## ZnGePAs (I2₁2₁2₁)
PET-OMAD-S (machine-learned potential) results
bulk modulus: 72 GPa

## W5MoAlNi (Pmm2)
PET-OMat-S (machine-learned potential) results
bulk modulus: 240 GPa

## RbCaVI₆ (P312)
PET-OMat-S (machine-learned potential) results
bulk modulus: 9 GPa

## K₂C₄N₄IBr (C2/m)
PBEsol results
bulk modulus: 10 GPa

## SnGeSSe₃ (P3m1)
rVV10 results
remark: doubtful: it relaxed to a cell whose proportions differ from the given one's by over 8%
bulk modulus: 36 GPa

## La₄Sb₃Bi (I4/mmm)
MACE-MPA-0 (machine-learned potential) results
bulk modulus: 49 GPa

## Sb₂SeTe₂ (P2/m)
PET-OMat-S+D3(BJ) (machine-learned potential) results
bulk modulus: 31 GPa
observed: Sb2SeTe2 (R-3m): bulk modulus 44 GPa (powder, high-pressure X-ray diffraction)

## Zn₂Ge₂P₃As (C2)
PBEsol results
bulk modulus: 80 GPa

## MgPtCuIn (F4̄3m)
PBEsol results
bulk modulus: 123 GPa

## Nb₈Co (I4/mmm)
PBEsol results
bulk modulus: 192 GPa

## Ca2Pd3Ga (R-3m)
PET-MAD-S 1.6 (machine-learned potential) results
bulk modulus: 88 GPa

## vacancy-ordered double perovskite rubidium hexabromotitanate(IV)
r2SCAN results
bulk modulus: 14 GPa

## Sr₂Cu₂Zn (Immm)
PET-OMat-S (machine-learned potential) results
bulk modulus: 30 GPa

## Pt₆Ni₂Al (C2/m)
PBEsol results
bulk modulus: 253 GPa

## WCrFeAl (F4̄3m)
PBEsol results
bulk modulus: 244 GPa

## ScMnSi (P4/nmm)
PBEsol results
bulk modulus: 120 GPa

## Al₂B₅N₇ (C2)
PBEsol results
bulk modulus: 307 GPa

## MgPbS2 (R-3m)
PET-OMat-S (machine-learned potential) results
bulk modulus: 62 GPa

## MoW₂O₈ (Amm2)
PBEsol results
bulk modulus: 269 GPa

## Sc8Se6Te5S (Pm)
MACE-MPA-0+D3(BJ) (machine-learned potential) results
bulk modulus: 29 GPa

## Cd3ZnHg2O6 (C2/m)
PBEsol results
bulk modulus: 56 GPa

## Ca₂Pd₂Al₄SiGe (Amm2)
PET-MAD-S 1.6 (machine-learned potential) results
bulk modulus: 83 GPa

## V3Rh2Pt3 (Pm)
MACE-MPA-0 (machine-learned potential) results
bulk modulus: 222 GPa

## BaSiF6 (Fm-3m)
PBEsol results
bulk modulus: 49 GPa

## Ga₂Al₂S₂Te₃Se (P1)
PBEsol results
bulk modulus: 27 GPa

## trirutile zinc tantalate
MACE-MPA-0 (machine-learned potential) results
bulk modulus: 182 GPa

## La₃Cu₂Zn (P4/mmm)
PBEsol results
bulk modulus: 57 GPa

## ZrTiNi₂Ge₂ (P4̄m2)
LDA results
bulk modulus: 166 GPa

## GdPd₂Ga₂Si (Cmmm)
PBEsol results
bulk modulus: 131 GPa

## WIr₂Al (P4/mmm)
r2SCAN results
bulk modulus: 302 GPa

## Al₂SbP (P4̄m2)
SOGGA11 results
bulk modulus: 69 GPa

## Sc₂NiIn (P4/mmm)
MACE-MPA-0 (machine-learned potential) results
bulk modulus: 80 GPa